| Compound | Symmetry | Case | Method | Remark | Result | experiment |
|---|---|---|---|---|---|---|
| Al2PSb | R3m | - | PBEsol | - | ΔE_f -0.3 eV atom⁻¹ | - |
| PdNiSi4 (palladium nickel silicide) | P4/mmm | - | PBEsol | - | K_0 149 GPa | - |
| CaSe | P63/mmc | - | r²SCAN | - | calculated E_g 2.9 eV | CaSe (NaCl type, Fm-3m): band gap 3.85 eV (single crystal, 2 K, indirect, X conduction band to Gamma valence band) |
| SnOS | P213 | - | PBEsol | - | crystallographic density D_x 5.892 g/cm^3; avg. NN distance r_NN 2.296 Å; lattice parameter along the a axis 5.729 Å; mean Sn-site bond distance (CN = 3) 2.116 Å | SnOS (phase not stated): density 5.31 g/cm³ (experimental, not X-ray) |
| rhombohedral LaAlO3 | R-3c | +0.5% biaxial strain in the (0001) plane | PBE+D3(BJ) | - | cell volume per atom 11 A^3/atom | unstrained LaAlO3 (R-3c): volume 11.05 Å³/atom (diffraction) |
| ordered Ga0.25Al0.75As | R3m | on the lattice of InAl3As4 | LDA | - | calculated smallest direct gap 0.864 eV | unstrained Ga0.25Al0.75As (alloy, F-43m): smallest direct gap 2.42 eV (300 K, Schottky barrier photoresponse) |
| cubic ZnS | - | - | Stillinger-Weber (force field) | - | cell volume per atom 20 A^3/atom | volume 19.84 Å³/atom (diffraction) |
| zinc-blende BeS | - | - | PBEsol | - | lattice thermal conductivity (κ_xx + κ_yy + κ_zz)/3 at 300 K 183.3 W/m-K; orientation-averaged phonon thermal conductivity at 300 K for isotopically pure material 203.1 W/m-K | - |
| rock-salt MgO | - | -2.4% biaxial strain in the (111) plane | PBEsol | - | calculated E_g 4.9 eV | unstrained MgO (rock-salt, Fm-3m): band gap 7.8 eV (approximate) |
| Ag2SiO3 | Cmcm | - | PET-OMAD-S (machine-learned potential) | without LO-TO splitting | highest-frequency Γ mode without LO–TO splitting 1064 1/cm | - |
| icosahedral boron arsenide (B6As) | - | - | PET-OMat-S (machine-learned potential) | - | lattice thermal conductivity (κ_xx + κ_yy + κ_zz)/3 at 300 K 108.9 W/m-K; κ_lat ⊥ c at 300 K 114.8 W/m-K; lattice thermal conductivity κ_L along c at 300 K 97.02 W/m-K; orientation-averaged phonon thermal conductivity at 300 K for isotopically pure material 116.7 W/m-K | thermal conductivity 1.2 W/(cm K) (single crystal, 298 K), thermal conductivity 1.2 W/(cm K) (rhombohedral), thermal conductivity 1.2 W/(cm K) (boron carbide type, rhombohedral, 300 K, crystal orientation not reported) |
| KLiTe (potassium lithium telluride) | P4/nmm | - | LDA | doubtful: it includes the strain energy of another functional's geometry | ΔE_f -1.1 eV atom⁻¹ | - |
| CsBr2F | P4/mmm | +1% biaxial strain in the (001) plane | PBEsol | without LO-TO splitting | highest-frequency Γ mode without LO–TO splitting 275 1/cm | - |
| RuCoSi2 (ruthenium cobalt silicide) | P4/mmm | - | vdW-DF | - | density of states within about 0.2 eV of the Fermi energy 0.509 states/eV per atom; mean Fermi speed 3.647 10⁵ m/s | - |
| CaMg2As2 | P-3m1 | on the lattice of CaMg2Sb2 | GW (G₀W₀@PBE) | - | calculated smallest direct gap 1.284 eV | - |
| ordered Ge0.25Si0.75 | Fmm2 | +1% uniaxial strain along [100] | r²SCAN | - | longest center-to-vertex distance in the Ge coordination polyhedron 2.430 Å; average transverse strain -0.200 % | - |
| B3N2As | I-4m2 | -0.8% biaxial strain in the (001) plane | PBEsol | - | cell volume per atom 8 A^3/atom | - |
| ordered Mg0.5Hg0.5S | P-4m2 | -2% uniaxial strain along [001] | PBEsol | - | K_0 59 GPa | - |
| intermetallic Pt2Ga3 | P-3m1 | on the lattice of Pt2Cu3 | PBE | - | density of states within about 0.2 eV of the Fermi energy 0.212 states/eV per atom | - |
| intermetallic TiNbWAl5 | P4/mmm | - | PBEsol | - | cell volume per atom 16 A^3/atom | - |
| ZrSiSe | P4/nmm | - | PBEsol | - | K_0 117 GPa | bulk modulus 80 GPa (tetragonal P4/nmm, 298 K, Birch-Murnaghan fit, B0' = 16, high-pressure synchrotron XRD) |
| CaMg2C3N6 | C2/m | - | PET-OMAD-S (machine-learned potential) | - | K_0 88 GPa | - |
| Nb | Im-3m | at 6 GPa | PBE | - | cell volume per atom 18 A^3/atom | Nb (Im-3m) at ambient pressure: volume 17.98 Å³/atom (diffraction) |
| sphalerite ZnSe | - | at 1.5 GPa | AM05 | - | electron effective mass 0.10 m_e | ZnSe (F-43m) at ambient pressure: electron mass 0.14 m_e (298 K) |
| B4PN3 | P-43m | - | PET-OMat-S (machine-learned potential) | - | cell volume per atom 7 A^3/atom | - |
| Ca2PI | R-3m | - | PET-OMat-S+D3(BJ) (machine-learned potential) | - | cell volume per atom 28 A^3/atom | volume 29.75 Å³/atom (diffraction) |
| WIrGe2 (tungsten iridium germanide) | Fm-3m | - | PET-MAD-S 1.6 (machine-learned potential) | - | isotropic aggregate V_P 4.475 km s⁻¹; speed of sound (shear waves, polycrystal) 1.970 km s⁻¹; Debye temperature (elastic) 271.3 K | - |
| B1 SrS | - | - | PBE | - | polycrystalline Poisson's ratio ν (Hill average) 0.228; isotropic aggregate V_P 5.065 km s⁻¹; speed of sound (shear waves, polycrystal) 3.008 km s⁻¹; Debye temperature (elastic) 327.5 K | - |
| antiperovskite K3AuO | - | at 4.5 GPa | r²SCAN | - | calculated E_g 0.5 eV | - |
| ordered Sc0.5Ga0.5N | P3m1 | - | PBEsol | - | arithmetic mean of the Voigt and Reuss shear moduli 58.24 GPa; aggregate Young's modulus Y (VRH) 155.5 GPa; C11 259.2 GPa; C12 121.1 GPa; C13 119.4 GPa | - |
| ordered AlP0.5As0.5 | P-4m2 | -1% biaxial strain in the (001) plane | r²SCAN | - | cell volume per atom 21 A^3/atom | - |
| Cu3Au-type Sc3In | - | - | PBEsol | - | density of states within about 0.2 eV of the Fermi energy 1.799 states/eV per atom; mean Fermi speed 1.722 10⁵ m/s; arithmetic mean of the Voigt and Reuss shear moduli 35.86 GPa; aggregate Young's modulus Y (VRH) 91.15 GPa; C11 101.3 GPa; C12 48.81 GPa | - |